Simulation summary

[DFT-r2SCAN] D022 Pt3V, -1% uniaxial strain along [001]: total magnetic moment per atom = 0.26 Bohr magnetons per atom; vs measured: unstrained Pt3V (I4/mmm): saturation moment per atom = 0.025 μB (4.2 K, high-field magnetization to 150 kOe)
[DFT-HSE06] ZrSiO4 (I41/amd), -1% biaxial strain in the (110) plane: a-axis length = 6.623 Å, length of lattice vector c = 5.913 Å, mass per unit volume = 4.696 g/cm³, average nearest-neighbour interatomic distance = 1.704 Å, shortest bond length from O to its first coordination sphere = 1.618 Å, maximum distance from O to its first-shell neighbors = 1.618 Å; vs measured: unstrained ZrSiO4 (zircon, I41/amd): a = 6.616 Å (X-ray diffraction), density = 4.6 g/cm³ (natural zircon sand grains)
[DFT-PBEsol] cubic WPb3O6 (Fm-3m, cubic), at 6 GPa: volume = 14.9 Å^3/atom
[PET-MAD-S 1.6 (machine-learned potential)] tetragonal Sn2Pd9Hf (P4/mmm, tetragonal): formation energy per atom = -0.63 eV/atom
[DFT-r2SCAN] rhombohedral Ta5CN4 (R-3m, rhombohedral), at 1.5 GPa: DOS within ~0.2 eV of E_F = 0.339 states/eV per atom
[PBEsol+DMFT] orthorhombic CuHgBeS3 (Imm2, orthorhombic): computed bandgap energy = 0.00 eV
[DFT (LDA)] trigonal W2ScNaO8 (P-3m1, trigonal): formation energy per atom = -2.68 eV/atom
[DFT-HSE06] trigonal Hg5PbS4Se2 (P3m1, trigonal), on the lattice of PbCd5S4Se2: computed lowest direct bandgap = 0.391 eV
[rigid-ion Morse (force field)] alpha-Fe2O3 (R-3c), +3.38% shear strain between [11-20] and [0001]: total energy per atom referenced to zero strain = 4.114 meV/atom, tangential stress = 4.104 GPa
[BEEF-vdW] rhombohedral In3Te4 (R-3m, rhombohedral), +6.75% shear strain between [11-20] and [0001]: DOS within ~0.2 eV of E_F = 0.213 states/eV per atom
[PET-OMat-S+D3(BJ) (machine-learned potential)] trigonal Mn2CaO8 (P-3m1, trigonal) (remark: without LO-TO splitting): top zone-centre optical mode = 1005 cm^-1
[r2SCAN+SOC] tetragonal Ni2CoTi (P4/mmm, tetragonal), -2% biaxial strain in the (001) plane: DOS within ~0.2 eV of E_F = 0.419 states/eV per atom, highest spin magnetic moment among all atomic sites = 0.820 μB, maximum absolute m_orb over all atomic sites = 0.029 μB
[DFT-HSE06] Gd4SnPTe2 (P2/m): total magnetic moment per atom = 3.54 Bohr magnetons per atom
[r2SCAN+rVV10] tetragonal AlGaIr4Mn2 (P4/mmm, tetragonal): DOS within ~0.2 eV of E_F = 0.557 states/eV per atom, spin polarisation near the Fermi level = 87.99 %, shear modulus (VRH average) = 114.5 GPa, modulus of elasticity (Hill average) = 297.5 GPa, C11 = 425.1 GPa, C12 = 117.9 GPa
[DFT-PBEsol] Ti5IrGa2 (I4/mmm): volume = 15.1 Å^3/atom
[r2SCAN+rVV10] CS2 (P42/mnm), at 1 GPa (remark: without LO-TO splitting): top zone-centre optical mode = 1537 cm^-1; vs measured: CS2 (Cmce) at ambient pressure: highest zone-centre phonon = 1530 cm⁻¹ (ATR infrared)
[WC] hexagonal GaMnNbC (P-6m2, hexagonal): total magnetic moment per atom = 0.21 Bohr magnetons per atom
[HSE06+D3(BJ)] Ca2CrO3I (P4/nmm): total magnetic moment per atom = 0.43 Bohr magnetons per atom
[DFT-PBEsol] trigonal TcCs2F6 (P-3m1, trigonal): volume = 18.4 Å^3/atom; vs measured: volume = 18.66 Å³/atom (200 K, diffraction)
[DFT-r2SCAN] rhombohedral SnIn2MnO6 (R3, rhombohedral), +3% biaxial strain in the (10-10) plane, other dimensions held: total magnetic moment per atom = 0.50 Bohr magnetons per atom
[DFT-PBEsol] tetragonal Al5Cu2Ti (I4/mmm, tetragonal): volume = 14.2 Å^3/atom
[r2SCAN+D3(BJ)] tetragonal Nb2Se (P4/nmm, tetragonal): volume = 18.8 Å^3/atom; vs measured: Nb2Se (C2/m): volume = 18.51 Å³/atom (diffraction)
[SevenNet-l3i5 (machine-learned potential)] L12 AuCu3 (Pm-3m): shear modulus (VRH average) = 36.57 GPa, modulus of elasticity (Hill average) = 101.3 GPa, C11 = 174.0 GPa, C12 = 133.8 GPa, C44 = 54.58 GPa, VRH Poisson's ratio = 0.385; vs measured: C11 = 190.7 GPa (fcc, single crystal, ordered), C12 = 135 GPa (L1_2, single crystal, 298 K), C44 = 66.3 GPa (single crystal); AuCu3 (fcc, Fm-3m): Young's modulus = 114.74 GPa (polycrystal)
[DFT-HSE06] YNi4Ga2Al (R-3m): formation energy per atom = -0.56 eV/atom
[MACE-MPA-0 (machine-learned potential)] monoclinic Ir7Cr3 (C2/m, monoclinic): shear modulus (VRH average) = 211.6 GPa, modulus of elasticity (Hill average) = 517.7 GPa, VRH Poisson's ratio = 0.224, isotropic aggregate V_P = 5.759 km/s, polycrystalline transverse sound velocity = 3.436 km/s, Debye temperature (elastic) = 470.7 K
[DFT-r2SCAN] monoclinic CuZnGa2In2O8 (Pm, monoclinic), +2% uniaxial strain along [010], other dimensions held: average nearest-neighbour interatomic distance = 1.983 Å, shortest bond length from O to its first coordination sphere = 1.929 Å, maximum distance from O to its first-shell neighbors = 2.234 Å
[HLE17] cubic Xe (Fm-3m, cubic) (remark: doubtful: the result may owe much to the strain of another method's geometry): hole effective mass (harmonic mean over directions) = 2.881 m0
[PET-OMAD-S (machine-learned potential)] rhombohedral Au6Ta7 (R-3m, rhombohedral): formation energy per atom = 0.08 eV/atom
[DFT-PBEsol] triclinic CoFeBa6C8 (P-1, triclinic): DOS within ~0.4 eV of E_F = 0.475 states/eV per atom, spin polarisation near the Fermi level = -26.39 %, highest spin magnetic moment among all atomic sites = 1.293 μB
[G0W0+BSE] rhombohedral MgCN2 (R-3m, rhombohedral), -3% uniaxial strain along [0001]: exciton binding energy (lowest direct state) = 1.046 eV, refractive index at λ = 589 nm from the Bethe–Salpeter equation = 1.917
[DFT-PBEsol] monoclinic Al4Ga3In3P6As4 (Cm, monoclinic): volume = 22.7 Å^3/atom
[DFT-r2SCAN] orthorhombic PtNiNb5Ti (Pmm2, orthorhombic), +1.5% biaxial strain in the (100) plane: a-axis length = 5.051 Å, b = 5.191 Å, length of lattice vector c = 5.163 Å, mass per unit volume = 9.399 g/cm³, average nearest-neighbour interatomic distance = 2.618 Å, shortest bond length from Pt to its first coordination sphere = 2.815 Å